{"compound": "CaCu5-type LaCo5", "space_group": "P6/mmm", "experiment": "volume 14.96 Å³/atom (diffraction)", "method": "GGA-PBE", "V/N [Å^3/atom]": 14.5}
{"compound": "Li2Co3NbO8", "space_group": "P63mc", "system": "-1.2% uniaxial strain along [11-20]", "method": "GGA-PBE", "V/N [Å^3/atom]": 9.6}